DFT results

cubic Ag₃AsO₄ (silver arsenate) in #218 by DFT-LDA → formation energy -0.68 eV/atom [observed: formation enthalpy -634.29 kJ/mol (298.15 K)]
orthorhombic ZrHf₃Ge₄Si₄ in #21 by DFT (PBEsol) → formation energy -0.59 eV/atom
hexagonal molybdenum ditelluride by DFT (PBE) (remark: doubtful: it includes the strain energy of another functional's geometry) → formation energy -0.28 eV/atom [observed: MoTe2 (P21/m): formation enthalpy -84 kJ/mol, or -0.2902 eV/atom (powder, 298.15 K, quoted from O'Hare and Hope)]
AlScO3 in R32 by WC (remark: doubtful: it includes the strain energy of another functional's geometry) → formation energy -3.30 eV/atom
Pt₂SnS₂Se₄, nanosheet by DFT-LDA → formation energy -0.41 eV/atom
Hf3Rh3SiGe2 in P-6 by SCAN (remark: doubtful: it includes the strain energy of another functional's geometry) → formation energy -1.05 eV/atom
rhombohedral In₃AlCdMgS₈ in #160 by DFT (r2SCAN) → formation energy -1.00 eV/atom
trigonal Zr₃SrBa₂O₉ in #164 by DFT (PBE) → formation energy -3.29 eV/atom
corundum-type gallium oxide by DFT (PBE) → formation energy -1.79 eV/atom [observed: Ga2O3 (C2/m): formation enthalpy -1080 kJ/mol (298 K)]
rhombohedral Sc₆YN₇ in #166 by DFT-LDA (remark: doubtful: it includes the strain energy of another functional's geometry) → formation energy -2.25 eV/atom
HfZrNb2O8 in I-42m by DFT (PBE) (remark: doubtful: it includes the strain energy of another functional's geometry) → formation energy -2.85 eV/atom
trigonal Cd₂BaP₂ in #164 by DFT (PBE) → formation energy -0.62 eV/atom
tetragonal TiHfN₂ in #123 by PET-OMat-S (machine-learned potential) → formation energy -1.78 eV/atom
Ca3MgCl8 in C2/m by PET-MAD-S 1.6+D3(BJ) (machine-learned potential) → formation energy -2.63 eV/atom
monoclinic Al₃InAs₄ in #8 by PET-OMat-S+D3(BJ) (machine-learned potential) → formation energy -0.34 eV/atom
cubic Cs₂BrCl in #225 by PET-OMAD-S (machine-learned potential) → formation energy -1.93 eV/atom
zinc blende gallium phosphide in #216 by DFT (PBEsol) (remark: doubtful: it includes the strain energy of another functional's geometry) → formation energy -0.40 eV/atom [observed: formation enthalpy -103.8 kJ/mol (from red phosphorus)]
rhombohedral Fe₃Bi₃S₈ in #166 by PET-OMat-S (machine-learned potential) → formation energy -0.20 eV/atom
monoclinic Ga₈Se₅S₃ in #8 by revPBE+D3 (remark: doubtful: it includes the strain energy of another functional's geometry) → formation energy -0.69 eV/atom
triclinic PbHfSi₄N₈ in #1 by DFT (PBE) (remark: doubtful) → formation energy -0.54 eV/atom
Sn4SeS7 in P3m1 by rVV10 → formation energy -0.47 eV/atom
orthorhombic TaTiGe₂Si₂ in #22 by PET-MAD-S 1.6 (machine-learned potential) → formation energy -0.40 eV/atom
monoclinic ZrHf₂S₆ in #12, nanosheet, 1 ML by PET-OMat-S+D3(BJ) (machine-learned potential) → formation energy -1.60 eV/atom
Zn6Te4SSe in P-4m2 by PET-OMAD-S (machine-learned potential) → formation energy -0.49 eV/atom
tetragonal ZrHfGe₂O₈ in #119 by SevenNet-l3i5+D3(BJ) (machine-learned potential) → formation energy -2.61 eV/atom
monoclinic InAl₄ScN₆ in #12 by DFT (r2SCAN) → formation energy -1.21 eV/atom
monoclinic Al₃Ga₂InAs₂P₄ in #8 by DFT (r2SCAN) → formation energy -0.56 eV/atom
monoclinic Ti₂SiGe₃ in #13 by DFT (PBE) (remark: doubtful: it includes the strain energy of another functional's geometry) → formation energy -0.43 eV/atom
sylvite (potassium chloride) by SevenNet-0 (machine-learned potential) → formation energy -2.04 eV/atom [observed: formation enthalpy -436.75 kJ/mol, or -2.2633 eV/atom (298.15 K)]
monoclinic Bi₃SbS₃Te₃ in #8 by PET-OMat-S (machine-learned potential) → formation energy -0.22 eV/atom
Ta2NbN3 in P-6 by PET-OMat-S (machine-learned potential) → formation energy -1.14 eV/atom
zinc blende BiTl by DFT-LDA (remark: doubtful: it includes the strain energy of another functional's geometry) → formation energy 0.25 eV/atom